Computed values

According to revTPSS, CaGeO3 [C2/c] (remark: doubtful: it includes the strain energy of another functional's geometry) has an E_f of -2.28 eV per atom. In the lab, CaGeO3 (P-1) shows a formation enthalpy of -1280 kJ/mol (298 K, thermochemical tables).